Calculated properties

NaFeAs [P4/nmm], +2% uniaxial strain along [001] by PET-OMat-S (machine-learned potential) → volume 18.3 Å³ per atom
GaInAsCl [R3m] by r²SCAN → mean electron mass 0.57 electron masses
Y2Te2S, sheet by PBE+rVV10L → ionization potential 5.70 eV
AlInN2 [Cm], +0.75% biaxial strain in the (001) plane by r²SCAN → hole mass (harmonic mean over directions) 0.452 m_e
HfFe2Si2 [Pbcm], (100) biaxial strain, ε = -1.5% by GGA-PBE → lattice constant a 7.499 Å, lattice constant b 6.926 Å, lattice constant c 4.941 Å, density 8.964 g/cm³, mean distance to the nearest neighbour 2.381 Å, shortest distance from Hf to its first shell of neighbours 2.703 Å [experiment: HfFe2Si2 (orthorhombic HfFe2Si2 type, Pbcm): a = 7.445, b = 7.054, c = 5.057 Å (powder X-ray diffraction, on the paper's own axes)]
Ag8SnSe6 [Pmn21], -1.5% biaxial strain in the (001) plane by GGA-PBE → longest distance from Se to its first shell of neighbours 3.036 Å, strain normal to the (001) plane 2.262 %
MgNaAs [P4/nmm], +0.75% [001] uniaxial strain by LDA+SOC → calculated band gap 0.68 eV
Cd2STe [P3m1], +3% biaxial strain in the (0001) plane, other dimensions held by PET-OMat-S (machine-learned potential) → energy relative to the unstrained cell 15.24 meV/atom, mean in-plane stress, positive in tension 2.449 GPa